Simulation summary

- Au<sub>4</sub>Se<sub>4</sub>Br<sub>3</sub>F in P1, No. 1: HSE06 calculated energy band gap 1.30 eV
- Cs<sub>2</sub>SrF<sub>4</sub> in I4/mmm, No. 139, at 4 gigapascals: DSH calculated energy band gap 11.44 eV
- ordered In<sub>0.8</sub>Al<sub>0.2</sub>P<sub>0.2</sub>Sb<sub>0.8</sub> in I-4m2, No. 119: HISS calculated energy band gap 0.90 eV
- InO in I4/mmm, No. 139, (001) biaxial strain, ε<sub>∥</sub> = +2%, ε<sub>⊥</sub> = 0: r2SCANh calculated energy band gap 1.27 eV
- YSH in P6<sub>3</sub>/mmc, No. 194, biaxial ε<sub>∥</sub> = +2%, (11-20) plane: HSE06 calculated energy band gap 2.86 eV
- ordered TiRhSb<sub>0.5</sub>As<sub>0.5</sub> in P-4m2, No. 115: HSE06 calculated energy band gap 1.51 eV
- SrIrZn in P-6m2, No. 187: AM05 calculated energy band gap 0.00 eV
- Nb3MoS8 in R3m, -1.5% biaxial strain in the (0001) plane: HSE06+D3(BJ) calculated energy band gap 0.00 eV
- Ga<sub>2</sub>AlN<sub>2</sub>Sb in P3m1, No. 156: r2SCAN calculated energy band gap 0.00 eV
- Mn<sub>2</sub>HgSeTe<sub>2</sub> in Cm, No. 8: HSE06 (remark: not the ground state) calculated energy band gap 1.05 eV
- C<sub>2</sub>F<sub>4</sub>S<sub>2</sub> in P2<sub>1</sub>/c, No. 14: HSE06+D3(BJ) (remark: doubtful: it relaxed to a cell whose proportions differ from the given one's by over 8%) calculated energy band gap 4.57 eV
- WMo3C4 in Pmm2: HSE06 calculated energy band gap 0.00 eV
- Ag3As11 in Cm, -2% biaxial strain in the (001) plane: PBEsol calculated energy band gap 0.23 eV
- VAu<sub>4</sub> in I4/mmm, No. 139, biaxial ε<sub>∥</sub> = +1.5%, (001) plane: LDA (VWN) calculated energy band gap 0.00 eV
- CrRh in Pmma, at 4 GPa: LDA calculated energy band gap 0.00 eV
- TiCu<sub>2</sub>Sn in P4/mmm, No. 123, in the unit cell of TiCu<sub>2</sub>Ge: PBEsol calculated energy band gap 0.00 eV
- HgGa2Se4 in P-42m: HISS calculated energy band gap 2.00 eV; vs measured: HgGa2Se4 (I-4): band gap 1.95 eV
- TiMnRhGe in F-43m, No. 216: PBEsol calculated energy band gap 0.17 eV
- Cr<sub>2</sub>PtAu<sub>5</sub> in I4/mmm, No. 139: rVV10 calculated energy band gap 0.00 eV
- LuAu<sub>5</sub> in F-43m, No. 216: HSE06 calculated energy band gap 0.00 eV
- NiCuAl in Amm2, No. 38, in the unit cell of NiCuGa: AM05 calculated energy band gap 0.00 eV
- ScNbSe<sub>4</sub> in C2/m, No. 12: MS-PBEl calculated energy band gap 0.33 eV
- α-cristobalite SiO<sub>2</sub> in P4<sub>1</sub>2<sub>1</sub>2, No. 92: PBEsol calculated energy band gap 5.55 eV; vs measured: SiO2 (phase not stated): band gap 9.0 eV (indirect)
- MoAgZn2 in P4/mmm: HSE12s calculated energy band gap 0.00 eV